Computed values

* Cu₂B₂SSe₃ in P1: hybrid DFT (HSE06) energy relative to the C2 order with 50% unlike pairs 3.537 meV/atom
* BaKI₂Br in Pmmm, at 1.5 GPa, starting from the P21/m structure: BLYP+D3 enthalpy relative to the Pmmm structure -155.2 meV/atom
* Pb2SeTe in Pmn21: hybrid DFT (HSE06) theoretical smallest direct gap 0.902 eV [measured: PbSe0.5Te0.5 (alloy, Fm-3m): band gap 0.3 eV (300 K, optical gap)]
* NiCo₂TiSi₅ in P3m1: GFN1-xTB (tight binding) volume 14.0 Å³ per atom